DFT results

Q: What does revPBE+D3(BJ) give for ordered MgSn₀.₅Ge₀.₅O₃ (#146) (remark: without LO-TO splitting)?
A: The ω_max(Γ) is 657 1/cm.

Q: What does GFN1-xTB (tight binding) give for hexagonal-diamond Ge (P63/mmc) (-1% biaxial strain in the (0001) plane)?
A: The minimum optical phonon frequency ω_min at the Γ point (imaginary modes negative) is 47.68 1/cm.

Q: What does PBEsol give for CGe₅Si₄Sn₂ (#8) (at 6 GPa)?
A: The DOS within ~0.4 eV of EF is 0.129 states/eV per atom.

Q: What does PET-OMat-S (machine-learned potential) give for CSi₅ (#156)?
A: The average volume per atom is 16.8 Å3/atom.

Task: estimate the PBEsol result for LaN₄Y₃ (#65) (-2% biaxial strain in the (001) plane).
Answer: energy difference ΔE with respect to the unstrained lattice 13.43 meV/atom and average in-plane stress (tensile positive) -7.125 GPa

Q: What does PET-OMAD-S (machine-learned potential) give for CaLaSn₆ (#123)?
A: The G_VRH is 18.75 GPa, the isotropic Young's modulus in the Voigt–Reuss–Hill (VRH) scheme is 50.39 GPa, the elastic stiffness constant C11 is 68.25 GPa, the elastic stiffness constant C12 is 47.03 GPa, the elastic stiffness constant C13 is 46.30 GPa and the elastic stiffness constant C33 is 68.57 GPa.

Q: What does PBEsol give for InBTeF4 (F-43m) (remark: doubtful)?
A: The minimum optical phonon frequency ω_min at the Γ point (imaginary modes negative) is 51.56 1/cm.

Task: estimate the PBE+D3(BJ) result for 1T-HfSe₂.
Answer: average volume per atom 24.2 Å3/atom

Q: What does PBE give for ordered Si₀.₁₂₅Ge₀.₈₇₅ (#38)?
A: The minimum optical phonon frequency ω_min at the Γ point (imaginary modes negative) is 59.00 1/cm.

Q: What does PBE give for a sheet of ClOY?
A: The ionization potential is 7.59 eV.

Task: estimate the revPBE result for ordered InTe₀.₂₅Se₀.₅S₀.₂₅ (#8).
Answer: formation energy -0.46 eV per atom

Q: What does PBE give for AsGaInN (#6)?
A: The shortest center-to-vertex distance in the In coordination polyhedron is 2.182 Å and the first-shell In bond distance (max.) is 2.486 Å.

Task: estimate the PET-OMAD-S (machine-learned potential) result for NbP (#187) (-2.25% biaxial strain in the (10-10) plane) (remark: without LO-TO splitting).
Answer: ω_max(Γ) 381 1/cm
As measured, unstrained NbP (I41md) has a highest zone-centre phonon of 391 cm⁻¹ (single crystal, Raman at room temperature).

Q: What does LDA give for IrPtSi₄Ti₂ (#6) (+3% biaxial strain in the (100) plane)?
A: The average volume per atom is 14.3 Å3/atom.

Q: What does PET-OMat-S (machine-learned potential) give for HfSnTe4 (P3m1) (remark: doubtful: it includes the strain energy of another functional's geometry)?
A: The formation energy is -0.46 eV per atom.

Q: What does MACE-MPA-0 (machine-learned potential) give for Cu2InGaO4 (P2/m)?
A: The K0 is 129 GPa.

Task: estimate the PET-OMAD-S (machine-learned potential) result for SSbScTe₂ (#8).
Answer: G_VRH 16.10 GPa, isotropic Young's modulus in the Voigt–Reuss–Hill (VRH) scheme 39.29 GPa, Poisson's ratio (Voigt–Reuss–Hill average) 0.220, polycrystalline longitudinal elastic wave velocity vl 2.869 km s⁻¹, aggregate shear-wave velocity VS 1.720 km s⁻¹ and Debye temperature derived from elastic moduli 187.2 K

Q: What does AM05 give for HfO₄V (#65) (-1.5% biaxial strain in the (001) plane)?
A: The total magnetic moment per atom is 0.17 μB/atom.

Q: What does PBE give for N₈SnZr₅ (#166)?
A: The ρ_calc is 5.916 g/cm³, the nearest-neighbor distance averaged over all atoms is 2.134 Å, the lattice parameter along the a axis is 6.527 Å, the c-axis lattice parameter is 15.68 Å and the mean radius of the first coordination shell around the zirconium site is 2.186 Å.

Q: What does MACE-MPA-0 (machine-learned potential) give for Zr4Nb2N3 (C2/m)?
A: The minimum optical phonon frequency ω_min at the Γ point (imaginary modes negative) is 121.0 1/cm.

Task: estimate the PBE result for TiTaNbCo9 (P4mm) (+0.8% biaxial strain in the (100) plane).
Answer: c-axis lattice parameter 10.91 Å, ρ_calc 9.924 g/cm³, nearest-neighbor distance averaged over all atoms 2.543 Å, shortest center-to-vertex distance in the Ta coordination polyhedron 2.557 Å, first-shell Ta bond distance (max.) 2.597 Å and (100) out-of-plane strain -0.765 %

Task: estimate the PET-OMat-S (machine-learned potential) result for HfO₈Si₃ (#42).
Answer: average volume per atom 20.7 Å3/atom

Q: What does PBE give for In3GaO6 (R3) (+3% shear strain between [11-20] and [0001]) (remark: doubtful: the differences between the cells may be largely numerical noise or rounding)?
A: The electron effective mass is 0.15 m_e.

Q: What does r²SCAN give for ZrNbMo2N4 (P2/m) (-0.75% biaxial strain in the (001) plane)?
A: The DOS within ~0.2 eV of EF is 0.303 states/eV per atom, the energy difference ΔE with respect to the unstrained lattice is 2.319 meV/atom and the average in-plane stress (tensile positive) is -4.779 GPa.